DFT results

Calculations on tetragonal ScTiCu<sub>4</sub>In<sub>2</sub> (I4mm) with SevenNet-l3i5 (machine-learned potential) yield a formation energy of -0.1 eV per atom. With PBEsol, we obtain for monoclinic SrMoWS<sub>6</sub> (C2/c) (remark: doubtful) a hole mass (harmonic mean over directions) of 1.089 m_e. Calculations on MoF6 (R-3) with rVV10 yield a volume of 14 Å³ per atom. Experiment gives MoF6 (Pnma) a volume of 14.16 Å³/atom (diffraction). With HSE06, we obtain for tetragonal ordered Si<sub>0.3</sub>Ge<sub>0.7</sub> (I-4m2) a calculated band gap of 0.9 eV.